DFT results

[MS2] TaMo2 (space group P4/mmm): atomic volume = 16.1 A^3/atom
[hybrid DFT (HSE06)] tetragonal Hf3ZrGe4Sb4 (space group I4mm), 4 GPa: atomic volume = 20.0 A^3/atom
[DFT (PBEsol)] tetragonal Tl2AsBi (space group I-42d): atomic volume = 34.9 A^3/atom
[WC] trigonal PbGe3C2 (space group P3m1), 5 GPa: atomic volume = 16.9 A^3/atom
[HISS+SOC] tetragonal In3BN2P2 (space group P-4m2): atomic volume = 16.3 A^3/atom
[r2SCAN+rVV10] monoclinic Ag2Cu3 (space group C2/m): atomic volume = 13.6 A^3/atom
[PET-OMAD-S (machine-learned potential)] monoclinic Ba2LuWO6 (space group C2/m): atomic volume = 14.4 A^3/atom
[hybrid DFT (HSE06)] orthorhombic Sr2Au4ZnGaIn2 (space group C222): atomic volume = 23.6 A^3/atom
[GAM] orthorhombic SrPdAuSi2 (space group F222): atomic volume = 19.0 A^3/atom
[hybrid DFT (HSE06)] cubic Zr6MoSn (space group Pm-3): atomic volume = 21.6 A^3/atom
[BEEF-vdW] tetragonal CaCo2Si2 (space group I4/mmm), uniaxial strain ∥ [110]: +3%: atomic volume = 15.3 A^3/atom
[SCAN] 4H-Ge: atomic volume = 22.9 A^3/atom; vs experiment: Ge (Fd-3m): volume = 22.63 Å³/atom (298 K, diffraction)
[hybrid DFT (HSE06)] cubic CaGeO3 perovskite (space group Pm-3m): atomic volume = 10.4 A^3/atom; vs experiment: CaGeO3 (Pnma): volume = 10.32 Å³/atom (diffraction)
[MACE-MPA-0 (machine-learned potential)] tetragonal MnFeAl2 (space group P4/mmm), (100) in-plane biaxial strain of -1%: atomic volume = 12.4 A^3/atom
[OFR2] monoclinic Pt2SnSiS2 (space group P21): atomic volume = 17.7 A^3/atom
[DFT (r2SCAN)] moncheite (PtTe2), uniaxial strain ∥ [11-20]: +0.5%: atomic volume = 26.1 A^3/atom; vs experiment: unstrained PtTe2 (P-3m1): volume = 24.43 Å³/atom (diffraction)